Computed values

Q: What does DFT-r2SCAN give for 2H-AlCuO2 (P63/mmc) (remark: without LO-TO splitting)?
A: The highest Γ-point phonon frequency is 862 cm^-1.
Experiment gives AlCuO2 (rhombohedral delafossite, R-3m) a highest zone-centre phonon of 767.2 cm⁻¹ (Raman spectroscopy).